[TM] Pd2AuSi4 (space group R-3m) (remark: doubtful: it includes the strain energy of another functional's geometry): ΔEf = -0.18 eV per atom
[PBEsol] Zr2CuP (space group Amm2), Pd substituting for Cu, 1 in 7 (remark: doubtful: it relaxed to a cell whose proportions differ from the given one's by over 8%): substitution energy = -0.37 eV
[optB88-vdW] wolframite-type gallium orthotantalate (space group P2/c), platinum at the gallium position, 25% Pt-doped: calculated widest gap in the density of states around EF = 1.211 eV, calculated HOMO-LUMO gap = 0.000 eV [experiment: undoped GaTaO4 (P2/c): band gap 4.61 eV (powder, diffuse reflectance)]
[HSE06] Bi2GaZr6 (space group P-62m), (10-10)-oriented surface, film thickness 19.9 Å: work function = 3.48 eV
[SevenNet-0 (machine-learned potential)] Nb3Mo3AgAl (space group R3), neutral Ag vacancy, 32-atom cell, from the pure elements: formation energy E_f = 1.10 eV
[r2SCAN+SOC] MgAuZn2 (space group I-4m2), (100) surface, 10.1 Å film: calculated band gap = 0.00 eV
[HISS] Al12HfZr11 (space group Imm2): N(E) within ~0.4 eV of EF = 0.485 states/eV per atom
[HSE06] Bi3Zr4 (space group I-43d), tin at the bismuth position, 1-in-12 replacement: substitution energy = -0.39 eV
[PBEsol] In3AlSb4 (space group P3m1), (11-20) surface, 9.1 Å film: calculated band gap = 1.01 eV
[HSE06] K2PRb (space group Fm-3m), (110)-oriented surface, film thickness 14.0 Å: γ_surf = 0.29 J/m²
[PET-OMat-S (machine-learned potential)] Al3BaFe (space group Pm-3m), osmium at the iron position, 1-in-7 replacement: substitution energy = -0.75 eV
[rev-vdW-DF2] TlCdSbBr6 (space group P312), (11-20) surface, 10.7 Å film: calculated band gap = 2.77 eV